Simulation summary

D023 ZrAl₃ in I4/mmm, #139 was studied in r²SCAN, where its formation energy per atom equals -0.53 eV/atom. Experiment gives it a formation enthalpy of -206.4 kJ/mol (D023 tetragonal (tI16), 298 K, solution calorimetry in liquid Al).
Within revTPSS, Ag₂MoI₄O₁₄ in C2/c, #15 is found to have a formation energy per atom of -0.54 eV/atom.
Within MS2, α-Li2IrO3 in C2/m is found to have a formation energy per atom of -1.41 eV/atom.
hexagonal Pd₂Ge in P6̄2m, #189 was studied in revTPSS, where its formation energy per atom equals -0.61 eV/atom.
Within vdW-DF3-opt2, RbBiGeS₄ in P2₁/c, #14 is found to have a formation energy per atom of -0.69 eV/atom.
Within r²SCAN+rVV10, δ-WC is found to have a formation energy per atom of -0.21 eV/atom. In experiments on WC (P-6m2), the formation enthalpy is -41 kJ/mol, or -0.212 eV/atom (298 K).
Within r²SCAN+D4, AlTi4N3 in P63/mmc is found to have a formation energy per atom of -1.70 eV/atom.
Within MACE-MPA-0 (a learned potential that was trained on PBE), at its own relaxed structure and not DFT's, C14 ScOs₂ is found to have a formation energy per atom of -0.39 eV/atom.